Computed values

(101)-oriented Hf$_5$Te$_4$ surface (I4/m, no. 87), t$_{film}$ = 7.0 Å
functional: r2SCAN
specific surface energy: 1.09 J m-2

WTiO4 (P21), (001) surface, 10.1 Å film
functional: r2SCAN
ionization potential: 6.16 eV

FeNb2O6 (C2/m), (010) surface, 3.7 Å film
functional: r2SCAN
ionization potential: 4.41 eV

CaCo3B2 (P6/mmm)
functional: r2SCAN
density of electronic states g(E) within roughly 0.4 eV on either side of the Fermi level: 0.374 states/eV per atom

orthorhombic SnSe (Pnma, no. 62)
functional: LDA (VWN)
calculated widest gap in the density of states around E$_F$: 0.563 eV
calculated energy separation between the highest filled and lowest empty states: 0.563 eV
experimental value: band gap 0.9 eV (approximate)

Al$_2$V$_3$HfC$_2$ (P3m1, no. 156), neutral vanadium monovacancy (v$_\text{V}$) (site 3 of 3), 32-site supercell
functional: r2SCAN
mean outward NN displacement Δr around the defect: 0.045 angstrom
maximum displacement of a host atom from its unrelaxed position: 0.074 angstrom

6H-perovskite Ru$_2$CaBa$_3$O$_9$, neutral Ni at an interstitial site (Ni$_\text{i}$), 30-site supercell
functional: HSE06
remark: not the ground state
calculated widest gap in the density of states around E$_F$: 1.863 eV
calculated energy separation between the highest filled and lowest empty states: 1.863 eV
total magnetization of the cell: 6 μB
max. atomic spin moment m$_s$: 1.611 μB

Ni$_2$Cu$_2$PdSc (Imm2, no. 44)
functional: PET-OMat-S (machine-learned potential)
K$_0$: 148 GPa

Fe4Sb4Se3S (P1)
functional: r2SCAN
V/N: 17.6 Å3/atom

ordered In$_{0.375}$Ga$_{0.375}$Al$_{0.25}$P (P222, no. 16), Zn on the Al site (Zn$_\text{Al}$), on 1 of 4 sublattice sites
functional: PBEsol
substitution energy: 1.28 eV

AlCoRuTa (F-43m, no. 216), Ga on the Al site (Ga$_\text{Al}$), on 1 of 8 sublattice sites
functional: r2SCAN
substitution energy: 0.63 eV

(010)-oriented V$_3$Ti$_5$C$_2$N$_2$ surface (Cm, no. 8), t$_{film}$ = 3.4 Å
functional: PBEsol
calculated band gap: 0.00 eV

(100)-oriented AlGaAg$_2$Y surface (P4/nmm, no. 129), t$_{film}$ = 8.3 Å
functional: EV93
density of electronic states g(E) within roughly 0.2 eV on either side of the Fermi level: 0.686 states/eV per atom

Ti3Ir2Si3 (Cmcm), neutral Ti vacancy (10-fold site), 48-atom cell
functional: r2SCAN
density of electronic states g(E) within roughly 0.4 eV on either side of the Fermi level: 0.619 states/eV per atom

FrCs2NbO4 (I-42m)
functional: vdW-DF-cx
remark: doubtful
harmonic mean of the directional hole effective masses: 3.362 m_0

Al$_3$Ti (I4/mmm, no. 139), Hg on the Al site (Hg$_\text{Al}$) (site 1 of 5), 4.17% Hg substitution
functional: OFR2
density of electronic states g(E) within roughly 0.4 eV on either side of the Fermi level: 0.416 states/eV per atom

ZnIn2Se4 (P-42m)
functional: WC
calculated widest gap in the density of states around E$_F$: 0.837 eV
calculated energy separation between the highest filled and lowest empty states: 0.837 eV
experimental value: ZnIn2Se4 (I-4): band gap 1.82 eV

La3MnGaS7 (P63), neutral La vacancy, 24-atom cell
functional: r²SCAN+rVV10
remark: not the ground state
total magnetization of the cell: 7 μB
max. atomic spin moment m$_s$: 3.716 μB

Sc5NiAg4 (P4/mmm)
functional: PBEsol
softest optical mode frequency at q = 0 (negative if unstable): 48.01 1/cm

Cs2SrSn2Se4 (C2/m)
functional: r2SCAN
mean interatomic distance between tin and its 3 nearest neighbouring atoms: 2.747 angstrom

Ca4Ag2Ga (R-3m)
functional: optPBE-vdW
density of electronic states g(E) within roughly 0.2 eV on either side of the Fermi level: 0.588 states/eV per atom

FrCsTeCl6 (F-43m)
functional: EV93
average high-frequency dielectric constant: 2.901
long-wavelength refractive index n$_∞$ averaged over polarisation directions: 1.703
refractive index difference n$_e$ − n$_o$: 0.000

Nb2IrCo3 (P63/mmc), (10-10) surface, 4.1 Å film
functional: PBEsol
specific surface energy: 2.85 J m-2

VMo (Fd-3m), (110) surface, 4.3 Å film
functional: PBEsol
density of electronic states g(E) within roughly 0.2 eV on either side of the Fermi level: 1.550 states/eV per atom